According to PBE+U, manganese iron gallium oxide (Mn2FeGaO5) (No. 194) has a largest spin moment on one atom of 4.540 μB. According to GGA-PBE, rock-salt ScN (Fm-3m) has a volume of 11 Å³ per atom. When it is measured, the volume is 10.94 Å³/atom (diffraction).